First-principles data

## Sr4Te3 (R-3m), at 0.5 GPa
HSE results
computed energy band gap: 0.0 eV

## C4CdHgN4S2Se2 (C2)
HSE results
computed energy band gap: 3.4 eV

## NbPt3 (P6_3/mmc)
rSCAN results
computed energy band gap: 0.0 eV

## AlAs, (111)-plane biaxial strain: +0.5%
LDA results
computed energy band gap: 1.4 eV
experiment: unstrained AlAs (zincblende, F-43m): band gap = 2.15 eV (298 K)

## F2NiS6 (C2/m)
HSE results
computed energy band gap: 2.6 eV

## IrMo2Rh (P4/mmm)
GGA-PBEsol results
computed energy band gap: 0.0 eV

## Ag2KO4V (I-42m), at a pressure of 2.5 GPa
DD-r2SCANH results
computed energy band gap: 3.1 eV

## CsK2NbO4 (I-4)
r²SCAN results
computed energy band gap: 3.9 eV

## O4SnTe (P2_13)
LDA results
computed energy band gap: 1.8 eV

## delafossite AgAlO2 (R-3m), -1.6% biaxial strain in the (0001) plane
r2SCAN0 results
computed energy band gap: 3.8 eV
experiment: unstrained AgAlO2 (3-layer polytype, R-3m): band gap = 3.2 eV (powder, diffuse reflectance)

## Ag4Hf3Sc (I4mm)
HSE12 results
computed energy band gap: 0.0 eV

## BBrMg2N2 (C2/c), at a pressure of 8 GPa
LDA results
computed energy band gap: 3.5 eV

## CrIrRu5Ti (Amm2), at a pressure of 8 GPa
GGA-PBEsol results
computed energy band gap: 0.0 eV

## Br3ClCs2Hg (Immm), (100)-plane biaxial strain: -1%
HSE results
computed energy band gap: 2.2 eV

## La3NOS2 (C2/m), +1.5% [100]/[010] shear strain
r2SCAN+D4 results
computed energy band gap: 2.3 eV

## Co3Fe3Si3Ta2Ti (Imm2)
rVV10 results
computed energy band gap: 0.0 eV